Calculated properties

At the PBEsol level, Zn4Hf3SnO12 in P-1 shows a bulk modulus of 187 GPa.
At the r²SCAN level, orthorhombic PtTiSi in #62 shows a bulk modulus of 204 GPa.
According to SevenNet-l3i5 (machine-learned potential), monoclinic La$_{2}$Gd$_{2}$O$_{3}$N in #6 has a bulk modulus of 147 GPa.
According to LDA, trigonal Bi$_{4}$P$_{2}$S$_{3}$ in #164 has a bulk modulus of 55 GPa.
At the PET-OMat-S (machine-learned potential) level, tetragonal CuAg$_{2}$SbS$_{4}$ in #121 shows a bulk modulus of 56 GPa.
At the PBEsol level, monoclinic BaAs in #12 shows a bulk modulus of 37 GPa.
At the PET-MAD-S 1.6 (machine-learned potential) level, rhombohedral MgPbSSe in #160 shows a bulk modulus of 58 GPa.
According to HSE06, tetragonal TaSrO$_{3}$ in #127 has a bulk modulus of 190 GPa.
At the PBEsol level, MgTe in Pmmn shows a bulk modulus of 22 GPa.
At the PBEsol level, YCuAl in C2/m shows a bulk modulus of 87 GPa.
According to MACE-MPA-0 (machine-learned potential), trigonal Hg$_{5}$CdS$_{2}$Te$_{4}$ in #156 has a bulk modulus of 37 GPa.
At the PBEsol level, orthorhombic ordered BaZn$_{2}$Al$_{0.5}$Ga$_{0.5}$Ge in #38 shows a bulk modulus of 59 GPa.
According to PET-OMAD-S (machine-learned potential), Cu3Au-type Ir$_{3}$Zr has a bulk modulus of 263 GPa.
According to MACE-MPA-0 (machine-learned potential), tetragonal Zn$_{3}$LaSi in #99 has a bulk modulus of 76 GPa.
According to PBEsol, orthorhombic ordered Mg$_{0.5}$Hg$_{0.5}$S$_{0.75}$Te$_{0.25}$ in #65 has a bulk modulus of 72 GPa.
According to GAM, tetragonal TlLi$_{2}$PO$_{4}$ in #121 has a bulk modulus of 56 GPa.
At the PBEsol level, Sc2Ni2Ga in Immm shows a bulk modulus of 122 GPa.
When NbInO4 (P2/c) is measured, the bulk modulus is 179 GPa (powder, synchrotron X-ray diffraction under pressure). According to PET-OMAD-S (machine-learned potential), monoclinic NbInO$_{4}$ has a bulk modulus of 168 GPa.
According to GFN1-xTB (tight binding), cubic ordered AgI$_{0.75}$Cl$_{0.25}$ in #221 has a bulk modulus of 55 GPa.
According to PBEsol, cubic ZrSeTe in #216 has a bulk modulus of 34 GPa.
At the PET-MAD-S 1.6 (machine-learned potential) level, monoclinic ordered BaGa$_{2}$Se$_{1.5}$S$_{0.5}$Te$_{2}$ in #6 shows a bulk modulus of 27 GPa.
According to PBEsol, monoclinic ordered Sr$_{0.75}$Ca$_{0.25}$Se$_{2}$ in #3 has a bulk modulus of 42 GPa.
At the HISS+SOC level, LaYCN2O2 in P3m1 shows a bulk modulus of 121 GPa.
According to MACE-MPA-0 (machine-learned potential), tetragonal ordered V$_{2}$Si$_{0.25}$Ge$_{0.75}$ in #89 has a bulk modulus of 145 GPa.